DFT results

Cm2Mo3Si4 (space group P21/c) by PBE → atomic volume 17 Å3/atom
PtBaNaH5 (space group Pmmm) by HSE06 → atomic volume 15 Å3/atom
MnKO4 (space group I41/a) by r2SCAN+U → calculated electronic band gap 2.1 eV
HfB4 (space group P4/mbm) by PBE → atomic volume 9 Å3/atom
Fe3LaSi2 (space group P6/mmm) by r2SCAN → mass density 6.48 g/cm³, energy relative to the most stable decomposition products 155 meV per atom, cohesive energy 4.84 eV per atom, density of states at the Fermi level 0.65 per eV per atom
Y2Mn3Ni (space group R-3m) by r2SCAN → heat of formation -0.1 eV per atom
Ca3AgRuO6 (space group C2) by r2SCAN → calculated electronic band gap 1.3 eV
Sr2Co2O5 (space group Pbam) by r2SCAN+U → atomic volume 13 Å3/atom [measured: Sr2Co2O5 (Ima2): volume = 13.36 Å³/atom (diffraction)]
wolframite-type TaGaO4 by HSE06 → calculated direct gap E_g^dir 5.40 eV
GaAuTl2Se4 (space group I4/mcm) by r2SCAN+rVV10 → magnetization M 0.0 Bohr magnetons per atom
FeBeO4 (space group I-4) by PBE → magnetization M 0.0 Bohr magnetons per atom
Cs2TiTeO6 (space group Fm-3m) by r2SCAN → mass density 6.58 g/cm³, energy relative to the most stable decomposition products 367 meV per atom, cohesive energy 4.26 eV per atom
orthorhombic HfSrO3 (space group Pnma) by HSE06 → calculated electronic band gap 5.9 eV [measured: HfSrO3 (Pnma): band gap = 6.1 eV (film, spectroscopic ellipsometry)]
MoLi3NaO5 (space group P-1) by r2SCAN → high-frequency dielectric constant ε_∞ (r2SCAN) 3.65
AlCr2Ti2C3 (space group P63/mmc), double counting: fixed, kelvin: 600 by PBEsol+DMFT at 600 K with a fixed double counting → proportion of states on the magnetic ions at the poorer edge of the DMFT band gap, defined as 0 if the gap is absent or set by a broad band 0.0 %
Fe3NiLiO6 (space group C2) by r2SCAN+U → magnetization M 1.2 Bohr magnetons per atom
YNi2Tl (space group Pmma) by r2SCAN → mass density 9.51 g/cm³, energy relative to the most stable decomposition products 9 meV per atom, cohesive energy 4.21 eV per atom, density of states at the Fermi level 0.70 per eV per atom
BeWB4 (space group P-6m2) by r2SCAN → heat of formation -0.1 eV per atom
BeTiC (space group P63/mmc) by r2SCAN → calculated electronic band gap 0.0 eV
BaMg2Ag2 (space group I4/mmm) by PBE → rigidity modulus 13 GPa, E-modulus 35 GPa
Cs3Co2Cl7O4 (space group Cmm2) by r2SCAN+U+rVV10 → atomic volume 25 Å3/atom
Mn2BaKSb4 (space group Pm) by a learned potential, which relaxed it where DFT didn't → volume after relaxation with a machine-learning potential only 31.83 Å3/atom, formation energy of the structure optimised solely with a machine-learnt potential -0.462 eV per atom, ML-predicted energy above hull at the ML-relaxed geometry 68 meV per atom
La2O6S (space group C2/c) by r2SCAN → magnetization M 0.0 Bohr magnetons per atom
B-type Sc2O3 (space group C2/m) by PBE → mass density 4.06 g/cm³, energy relative to the most stable decomposition products 75 meV per atom, cohesive energy 6.99 eV per atom [measured: density = 4.163 g/cm³ (monoclinic); Sc2O3 (Ia-3): cohesive energy = 7.03 eV per atom (with the zero-point motion left in, extrapolated to 0 K, from enthalpies of formation and atomisation)]
K5As2O4N9 (space group Cm) by LDA → calculated electronic band gap 3.7 eV
SrN2H6Cl2 (space group C2/m) by diffusion Monte Carlo on cohesion (with LDA's fixed nodes, against r2SCAN+rVV10) → diffusion Monte Carlo correction to the cohesive energy -0.05 eV per atom
BiTlK2 (space group Fm-3m) by r2SCAN → heat of formation -0.3 eV per atom
AuPt2S2Cl2 (space group C2/m) by r2SCAN+D4 → atomic volume 23 Å3/atom
MnCl3 (space group R-3c) by HSE06 → calculated direct gap E_g^dir 0.37 eV
Zr2ON2 (space group Fddd) by r2SCAN → energy relative to the most stable decomposition products 185 meV per atom
AuCsCl3 (space group P4/mbm), spin-restricted by r2SCAN+rVV10 → calculated direct gap E_g^dir 1.19 eV
LaRhTe (space group F-43m) by PBE → heat of formation -1.1 eV per atom